DFT results

Within r2SCAN, BaPd₂P₂ (barium palladium phosphide) (space group No. 123) is found to have a density of 6.552 g/cm^3, a mean nearest-neighbor separation of 2.617 Å, a unit cell dimension a of 4.274 Å, a c-axis lattice parameter of 5.719 Å and an average P-site bond length (5 nearest neighbors) of 2.430 Å. Experiment gives it a = 4.256, c = 5.647 Å (CeMg2Si2 type, powder). Within vdW-DF-cx, cubic barium titanate (uniaxial strain ε = +1% along [110]) is found to have an electron effective mass of 0.56 m₀. As measured, unstrained BaTiO3 (phase not stated) has an electron mass of 10 m_e (smallest effective mass, slightly oxygen-deficient). TaSbO₅ (space group No. 6) ((001) biaxial strain, ε∥ = -4.5%, ε⊥ = 0) was studied in HSE06@PBE, where its theoretical lowest direct band-gap energy E_dir equals 4.272 eV. Within PBEsol, HfGeO4 (space group Pc) is found to have a theoretical band gap Eg of 3.64 eV. Within r2SCAN, KCoF3 (space group P4/mmm) is found to have a density of 3.923 g/cm^3, a mean nearest-neighbor separation of 2.180 Å, a shortest K–neighbor distance in the first coordination shell of 2.842 Å and a maximum distance from K to its first-shell neighbors of 2.857 Å. Measurements on KCoF3 (cubic perovskite, Pm-3m) find a density of 3.821 g/cm³ (298 K, X-ray density). calcium selenide (space group No. 225) was studied in GW (G0W0 from PBE), where its theoretical lowest direct band-gap energy E_dir equals 4.594 eV. Experimentally, it has a smallest direct gap of 4.9 eV. Ga₅InN₆ (gallium indium nitride) (space group No. 156) (biaxial ε∥ = -0.5%, (0001) plane) was studied in PBE, where its hole conductivity effective mass (directional harmonic mean) equals 0.495 m₀, its total energy per atom referenced to zero strain equals 0.708 meV atom⁻¹ and its half-trace of the in-plane stress tensor (compression negative) equals -1.833 GPa. ordered Mg₀.₂Zn₀.₈S (space group No. 160) (uniaxial strain ε = -1.2% along [112̄0]) was studied in PBE0, where its theoretical band gap Eg equals 4.13 eV. Within revPBE, ordered Sn₀.₂₅Si₀.₇₅ (space group No. 156) (biaxial ε∥ = -1.6%, (0001) plane) is found to have a total energy per atom referenced to zero strain of 6.128 meV atom⁻¹ and a half-trace of the in-plane stress tensor (compression negative) of -2.583 GPa. Within GFN1-xTB (tight binding), a two-dimensional crystal of niobium diselenide (remark: without LO-TO splitting) is found to have a highest Γ-point phonon frequency of 267 cm-1. Within HSE06, Sc3InN4 (space group Pm-3m) is found to have a theoretical lowest direct band-gap energy E_dir of 1.753 eV. Within EAM (force field), intermetallic FeCo₇ (space group No. 35) (remark: without LO-TO splitting) is found to have a highest Γ-point phonon frequency of 317 cm-1. Within HSE06, Cs₂LiGaCl₆ (cesium lithium gallium chloride) (space group No. 225) is found to have a theoretical lowest direct band-gap energy E_dir of 4.028 eV. tetragonal lead titanate was studied in PBE0, where its theoretical lowest direct band-gap energy E_dir equals 4.696 eV. Within PW91, Sc2InAl2N5 (space group C2/m) is found to have a theoretical band gap Eg of 1.22 eV. Cd₃ZnSe₂Te₂ (space group No. 156) was studied in PBEsol, where its enthalpy of formation equals -0.39 eV/atom. ordered ZnS₀.₅Se₀.₅ (space group No. 115) (biaxial ε∥ = +2.25%, (001) plane) was studied in r2SCAN, where its V/N equals 21.4 Å^3/atom. TaNbO₅ (tantalum niobium oxide) (space group No. 31) (+1% [010] uniaxial strain, lateral dimensions fixed) was studied in LDA, where its mean nearest-neighbor separation equals 1.880 Å, its shortest Nb–neighbor distance in the first coordination shell equals 1.803 Å and its maximum distance from Nb to its first-shell neighbors equals 2.197 Å. K₂NiCl₄ (potassium nickel chloride) (space group No. 123) was studied in r2SCAN, where its V/N equals 28.5 Å^3/atom. Ti₂NbN₃ (titanium niobium nitride) (space group No. 71) ((100) biaxial strain, ε∥ = +2%, ε⊥ = 0) was studied in PBE, where its mean nearest-neighbor separation equals 2.154 Å, its shortest N–neighbor distance in the first coordination shell equals 2.139 Å and its maximum distance from N to its first-shell neighbors equals 2.224 Å. NaHTeO₄ (space group No. 14) was studied in r2SCAN, where its enthalpy of formation equals -1.22 eV/atom. Cd2SeTe (space group P3m1) was studied in PBEsol, where its unit cell dimension a equals 4.443 Å, its c-axis lattice parameter equals 7.273 Å, its density equals 5.762 g/cm^3 and its mean nearest-neighbor separation equals 2.679 Å. Within PBE, TaNbAsP (space group No. 44) (biaxial ε∥ = -1%, (001) plane) is found to have a V/N of 16.6 Å^3/atom. Ca₆SiGeN₂ (space group No. 225) was studied in LDA, where its DOS near EF (about ±0.2 eV) equals 0.796 states/eV per atom, its Voigt–Reuss–Hill shear modulus equals 44.28 GPa, its E_Hill equals 109.0 GPa, its c11 equals 123.0 GPa, its c12 equals 39.80 GPa and its c44 equals 46.14 GPa. ScBi₂FeO₆ (scandium bismuth iron oxide) (space group No. 146) (biaxial ε∥ = +1%, (0001) plane) was studied in PBEsol, where its hole conductivity effective mass (directional harmonic mean) equals 3.164 m₀, its max. atomic spin moment ms equals 3.938 μ_B, its total energy per atom referenced to zero strain equals 2.108 meV atom⁻¹ and its half-trace of the in-plane stress tensor (compression negative) equals 2.828 GPa. Within r2SCAN, VNbN2 (space group P3m1) (at 10 GPa) is found to have a DOS near EF (about ±0.4 eV) of 0.547 states/eV per atom. Within PBE+D3(BJ), Fe₄AsPCl₂ (space group No. 99) (ferromagnetic (100) sheets with alternating magnetization) is found to have a V/N of 16.8 Å^3/atom. Within SCAN, nickel diphosphide (space group No. 58) is found to have a theoretical band gap Eg of 0.00 eV. When NiP2 (C2/c) is measured, the optical gap is 0.73 eV (300 K, direct). Ag2CuAl (space group P3m1) was studied in SCAN, where its DOS near EF (about ±0.2 eV) equals 0.199 states/eV per atom and its average Fermi velocity equals 10.64 10⁵ m/s. Al₂B₂N₃As (space group No. 25) was studied in rev-vdW-DF2 (remark: doubtful), where its b equals 6.057 Å. MgHgAl₄O₈ (magnesium mercury aluminum oxide) (space group No. 216) was studied in MACE-MPA-0 (machine-learned potential), where its polycrystalline longitudinal sound velocity equals 7.144 km/s, its shear sound speed (polycrystalline) equals 3.701 km/s and its Debye temperature (elastic) equals 562.0 K. Within PBE+D3, ordered CdS₀.₅Se₀.₅ (space group No. 166) (remark: doubtful: the average over energy may be far from the value at the Fermi level itself, and can even change the other way) is found to have a DOS near EF (about ±0.2 eV) of 0.107 states/eV per atom.